DFT results

DFT-r2SCAN gives half-Heusler HfIrSb a formation energy of -1.1 eV/atom. PET-OMat-S (machine-learned potential) predicts that GdZn2Al2 (space group No. 139) has a lowest optical phonon at the zone centre (negative if imaginary) of 96.25 cm⁻¹. PET-MAD-S 1.6 (machine-learned potential) gives Nb2Ti2CN2 (space group No. 44) a volume of 12 Å³/atom. GFN1-xTB (tight binding) predicts that anti-CdI2-type Ti2O (space group No. 164) (under +4.5% shear between [11-20] and [1-100]) has a density of states within about 0.2 eV of the Fermi level of 2.266 states/eV per atom, a mean Fermi velocity of 0.795 10⁵ m/s, an energy relative to the unstrained cell of 5.085 meV/atom and a shear stress of 2.962 GPa. DFT-PBEsol predicts that Ni2AuAg (space group No. 225) has a lowest optical phonon at the zone centre (negative if imaginary) of 138.1 cm⁻¹. DFT-PBEsol predicts that SrAgSn (space group P63/mmc) (on the lattice of BaAgSn) has a density of states within about 0.2 eV of the Fermi level of 0.926 states/eV per atom, a Drude plasma energy (mean over directions) of 3.930 eV, a Drude plasma energy (in the basal plane) of 4.546 eV, a Drude plasma energy (along c) of 2.236 eV, a resistivity times mean free path, ρλ (mean over directions) of 14.75 10⁻¹⁶ Ω m² and a resistivity times mean free path, ρλ (in the basal plane) of 13.33 10⁻¹⁶ Ω m². optPBE-vdW gives Bi2STeCl2 (space group No. 156) a lowest optical phonon at the zone centre (negative if imaginary) of 18.50 cm⁻¹. DFT-PBEsol predicts that PdAuAgCu (space group No. 99) (remark: without LO-TO splitting) has a highest zone-center phonon of 222 cm-1. DFT-PBEsol predicts that Ag3SF (space group No. 146) has a calculated band gap of 0.5 eV. PBEsol+D3(BJ) predicts that PbZn3S4 (space group No. 215) has a hole mass (harmonic mean over directions) of 0.785 m_e. DFT-HSE06 predicts that CuHg2GaS4 (space group No. 121) has a volume of 22 Å³/atom. DFT-r2SCAN gives MgAl2Se4 (space group No. 121) a formation energy of -1.2 eV/atom. PBEsol+D3(BJ) predicts that chalcopyrite AgAlSe2 has a volume of 23 Å³/atom. In experiments on it, the volume is 23.83 Å³/atom (diffraction). AM05 gives LaYAuZn (space group No. 216) (remark: without LO-TO splitting) a highest zone-center phonon of 142 cm-1. DFT-r2SCAN gives Sc2YAlN4 (space group P4mm) a hole mass (harmonic mean over directions) of 0.441 m_e. DFT-HSE06 predicts that Ta3VW2C3 (space group P3m1) has a formation energy of -0.5 eV/atom.